Simulation summary

alpha-germanium monosulfide by GGA-PBE -> volume 22 Å³ per atom; vs expt.: volume 20.48 Å³/atom (diffraction)
Lu3CdN in Pm-3m by r²SCAN -> volume 20 Å³ per atom
tetragonal Au$_2$BaS$_2$ in I4$_1$/amd by r2SCAN+rVV10 -> volume 26 Å³ per atom; vs expt.: volume 26.10 Å³/atom (293 K, diffraction)
SrIr2 in P63/mmc by r²SCAN -> volume 19 Å³ per atom
hexagonal BiGaRh$_2$ in P6$_3$/mmc by r²SCAN -> volume 17 Å³ per atom
cubic CdNi$_4$Hf in F-43m by r²SCAN -> volume 13 Å³ per atom
tetragonal LuOF (lutetium oxyfluoride) in P4/nmm by rev-vdW-DF2 -> volume 13 Å³ per atom
tetragonal TcCr$_2$O$_6$ in P4$_2$/mnm by r2SCAN+U -> volume 10 Å³ per atom
cubic Ir$_3$CoFe$_4$ in Im-3m by r²SCAN -> volume 13 Å³ per atom
orthorhombic CoGdSi$_2$ in Cmcm by GGA-PBE -> volume 17 Å³ per atom
triclinic ReFeF$_7$ in P1 by r2SCAN+U -> volume 15 Å³ per atom
L12 yttrium trialuminide in Pm-3m by r²SCAN -> volume 19 Å³ per atom